Computed values

[PBEsol] RuO2 [P42/mnm], +1% biaxial strain in the (110) plane: volume per atom = 10.4 A^3/atom [measured: unstrained RuO2 (P42/mnm): volume 10.45 Å³/atom (diffraction)]
[LDA] AlSb [F-43m]: volume per atom = 28.4 A^3/atom [measured: volume 28.86 Å³/atom (diffraction)]
[r2SCAN] orthorhombic lanthanum scandium oxide [No. 62], uniaxially strained by +2.4% along [010]: volume per atom = 13.5 A^3/atom [measured: unstrained LaScO3 (Pnma): volume 13.31 Å³/atom (diffraction)]
[mBEEF] hexagonal Cu2SbTe [No. 187]: volume per atom = 19.3 A^3/atom
[LDA] orthorhombic BiCdPSi [No. 24], uniaxially strained by +2.4% along [010]: volume per atom = 25.9 A^3/atom
[HSE06+D3(BJ)] orthorhombic AtO2Sb [No. 63], biaxial ε_∥ = +1%, (001) plane: volume per atom = 19.4 A^3/atom
[LDA] BaAuSi3 [I4mm]: volume per atom = 19.7 A^3/atom
[PET-OMAD-S (machine-learned potential)] tetragonal In2S4Te [No. 87]: volume per atom = 25.1 A^3/atom
[PBEsol] monoclinic BrS2Sb2ScSe2 [No. 12]: volume per atom = 24.2 A^3/atom
[HISS+SOC] tetragonal Al2SiTi [No. 139]: volume per atom = 14.6 A^3/atom
[PBEsol] rhombohedral Ge3Hf3N8 [No. 166]: volume per atom = 11.6 A^3/atom
[r2SCAN+SOC] trigonal AlAsIn2Sb2 [No. 156], biaxial ε_∥ = +1%, (0001) plane: volume per atom = 31.4 A^3/atom
[HSE06] rhombohedral Al5N2P3 [No. 160], uniaxially strained by -1.6% along [11-20]: volume per atom = 15.9 A^3/atom
[r2SCAN] Ti2InN [R-3m]: volume per atom = 14.3 A^3/atom
[PBEsol] LaTa2Ir2 [Fmmm]: volume per atom = 20.8 A^3/atom
[HSEsol] monoclinic As3CuGe2 [No. 8]: volume per atom = 21.4 A^3/atom